- ordered W0.5Mo0.5Se2, isolated sheet, at the lattice parameters of WMoS4: DFT-LDA ionization energy 5.34 eV
- CaAl2Ge2 (P-3m1): DFT (PBEsol) a 4.176 Å, c 7.050 Å, mass per unit volume 3.732 g/cm3, average nearest-neighbor distance 2.636 Å [lab value: a = 4.175, c = 7.173 Å (powder, X-ray diffraction)]
- Si4GeC3 (P-43m), +1% uniaxial strain parallel to [111]: DFT (PBE) strain energy per atom 1.178 meV per atom, σ (uniaxial, tension positive) 3.022 GPa
- InGaAlN3 (Cm): HSE06@PBE computed minimum direct band gap 2.347 eV
- Ge2Sc2Te5 (P-3m1): rVV10 ΔHf -0.67 eV per atom
- CoPd2Si6 (Immm), at the lattice parameters of CoNi2Si6: DFT (PBEsol) average nearest-neighbor distance 2.243 Å, mean Pd-site bond distance (CN = 8) 2.361 Å
- ordered Nb0.5Ta0.5C (P4/mmm): PET-MAD-S 1.6 (machine-learned potential) wavenumber of the lowest-lying optical phonon at the Brillouin zone centre (negative if imaginary) 28.79 cm⁻¹
- ScCoNiO4 (Pmc21): PBE+U largest single-site spin moment (m_max) 1.980 Bohr magnetons
- BiSb3Te6, isolated sheet, in-plane εxx = εyy = +1%: HSE06 hybrid DFT ionization energy 5.36 eV
- paraelectric hexagonal YMnO3 (P63/mmc): SevenNet-0 (machine-learned potential) volume per atom 13.1 A^3/atom [lab value: YMnO3 (P63cm): volume = 12.52 Å³/atom (200 K, diffraction)]
- cubic Rb2AgSbCl6, biaxial ε∥ = +2.4%, (111) plane: DFT-LDA hole effective mass mh* harmonically averaged over directions 0.324 m_0, strain energy per atom 3.047 meV per atom, mean in-plane stress (negative in compression) 0.776 GPa
- RbSr3AsSe2 (P4/mmm): PET-OMat-S (machine-learned potential) wavenumber of the lowest-lying optical phonon at the Brillouin zone centre (negative if imaginary) 15.92 cm⁻¹
- Ca6GaN5 (P63/mcm): MACE-MPA-0 (machine-learned potential) incompressibility 76 GPa
- CoNiSi4 (R-3m), +1.5% uniaxial strain along [11-20], other dimensions held: DFT (PBE) average nearest-neighbor distance 2.317 Å, minimum first-shell distance around Ni 2.349 Å, first-shell Ni bond distance (max.) 2.375 Å
- PtPdS4, sheet, +3% biaxial strain in its plane: rev-vdW-DF2 strain energy per atom 19.42 meV per atom, mean in-plane 2D stress (positive = tensile) 2.775 N/m
- LuCu2Tl (Fm-3m): PBE+D3(BJ) computed band-gap energy 0.00 eV
- Mg3Hg3As2P (P-6): PBEsol+D3(BJ) (remark: doubtful) density of states N(E) averaged over approximately EF ± 0.2 eV 0.281 states/eV per atom
- Pb2ZrSnO6 (Cm), +1.2% biaxial strain in the (001) plane: SevenNet-0+D3(BJ) (machine-learned potential) strain energy per atom 2.858 meV per atom, mean in-plane stress (negative in compression) 2.631 GPa
- PbSb2Te4 (R-3m): DFT-LDA (remark: doubtful: the gap is so narrow that the bands may be crossed or inverted) computed band-gap energy 0.09 eV
- HfWO5 (Pmn21), biaxially strained by +2% in the (100) plane, cell otherwise fixed: DFT (PBE) computed band-gap energy 1.07 eV
- Ta3CP2 (R32): r2SCAN meta-GGA ΔHf -0.59 eV per atom
- Ta (Im-3m): SCAN density of states N(E) averaged over approximately EF ± 0.2 eV 1.295 states/eV per atom, average electron speed at the Fermi level 6.267 10⁵ m/s
- Pt3In7 (Im-3m): DFT (PBEsol) ΔHf -0.44 eV per atom
- titanium orthosilicate (TiSiO4) (Cmmm): rigid-ion Morse (force field) wavenumber of the lowest-lying optical phonon at the Brillouin zone centre (negative if imaginary) 38.31 cm⁻¹
- Ti2NBr (P-6m2), +2% biaxial strain in the (0001) plane, other dimensions held: DFT (PBEsol) (remark: without LO-TO splitting) maximum zone-center phonon frequency (no LO-TO splitting) 409 cm⁻¹
- HfSn2SiO8 (Pm): DFT (PBEsol) CBM effective mass 0.31 m_0
- Sc2AlBN4 (Pm): DFT (PBE) computed minimum direct band gap 0.460 eV
- La3Se4Br (C2/m): DFT (PBEsol) CBM effective mass 0.64 m_0
- MoSTe (R3m): PBE+D3(BJ) volume per atom 20.1 A^3/atom
- C (Fd-3m), +2.4% biaxial strain in the (001) plane: vdW-DF-cx strain energy per atom 21.42 meV per atom, mean in-plane stress (negative in compression) 25.27 GPa
- calcite-type GaBO3 (R-3c): DFT (PBE) volume per atom 9.0 A^3/atom [lab value: volume = 8.53 Å³/atom (100 K, diffraction)]
- Cd2SSe (P4/mmm), +1.6% uniaxial strain along [001]: DFT (PBEsol) average transverse strain -0.386 %